DFT results

1. cubic Co5In3 (Im-3m, cubic): r2SCAN magnetic moment per atom 0.80 Bohr magnetons per atom
2. trigonal Fe2Co3Ge (P-3m1, trigonal), -2% uniaxial strain along [0001]: LDA magnetic moment per atom 1.69 Bohr magnetons per atom
3. trigonal Ca2FeO3 (P-3m1, trigonal): r²SCAN+rVV10 magnetic moment per atom 0.67 Bohr magnetons per atom
4. hexagonal MnAl2 (P6/mmm, hexagonal): PBEsol (remark: not the ground state) magnetic moment per atom 0.49 Bohr magnetons per atom
5. orthorhombic ZrTi2Co6Ge3 (Immm, orthorhombic): SOGGA11 magnetic moment per atom 0.50 Bohr magnetons per atom
6. Ru3Cu2Ag (P3m1): LDA+SOC magnetic moment per atom 0.00 Bohr magnetons per atom
7. rhombohedral Cu2MoBr6 (R-3, rhombohedral), +2.4% biaxial strain in the (0001) plane, other dimensions held: optB86b-vdW magnetic moment per atom 0.22 Bohr magnetons per atom
8. monoclinic BaGd2O3 (C2/m, monoclinic): PBEsol magnetic moment per atom 0.00 Bohr magnetons per atom
9. MnIn (P6/mmm), +1% uniaxial strain along [11-20]: LDA magnetic moment per atom 1.54 Bohr magnetons per atom
10. tetragonal Rb2MoCl4Br2 (I4/mmm, tetragonal), on the lattice of Cs2MoCl4Br2: PBEsol magnetic moment per atom 0.22 Bohr magnetons per atom
11. tetragonal Co5Ni (P4/mmm, tetragonal): r²SCAN-L magnetic moment per atom 1.53 Bohr magnetons per atom
12. monoclinic HfMoSe4 (C2/m, monoclinic): PBEsol+SOC magnetic moment per atom 0.10 Bohr magnetons per atom
13. tetragonal Ba2MnZn2As2O2 (I4/mmm, tetragonal): r²SCAN+SOC magnetic moment per atom 0.54 Bohr magnetons per atom
14. tetragonal EuNiGe3 (I4mm, tetragonal): PBEsol+U+SOC magnetic moment per atom 1.38 Bohr magnetons per atom; vs measured: saturation moment per atom = 1.4 μB (BaNiSn3-type tetragonal, single crystal, in a saturating field, 1.8 K, single-crystal magnetisation)
15. TiV2SnS8 (P2/m): HSE06+D3(BJ) magnetic moment per atom 0.18 Bohr magnetons per atom
16. tetragonal Pt3Ni2Cu (P4/mmm, tetragonal): LDA magnetic moment per atom 0.26 Bohr magnetons per atom
17. tetragonal TaPd2Ni (P4/mmm, tetragonal), -1.2% biaxial strain in the (001) plane: HSE03 magnetic moment per atom 0.26 Bohr magnetons per atom
18. rhombohedral LiFeHf2O6 (R3, rhombohedral), on the lattice of LiFeTi2O6: r²SCAN+rVV10 magnetic moment per atom 0.50 Bohr magnetons per atom
19. tetragonal Sc2MnAgC (P4/mmm, tetragonal), +1.5% uniaxial strain along [001]: PBEsol magnetic moment per atom 0.00 Bohr magnetons per atom
20. rhombohedral MnCr2SnO6 (R3, rhombohedral): r2SCAN magnetic moment per atom 0.10 Bohr magnetons per atom
21. cubic Co2AlSi (Fm-3m, cubic), -0.8% biaxial strain in the (110) plane: HISS magnetic moment per atom 0.36 Bohr magnetons per atom
22. antiperovskite Mn3CuN (Pm-3m): r²SCAN+rVV10 (remark: not the ground state) magnetic moment per atom 2.13 Bohr magnetons per atom
23. tetragonal Co2Ni3Ag (P4/mmm, tetragonal): MGGAC magnetic moment per atom 0.97 Bohr magnetons per atom
24. trigonal HfCrC (P3m1, trigonal): rMS-RPBEl magnetic moment per atom 0.58 Bohr magnetons per atom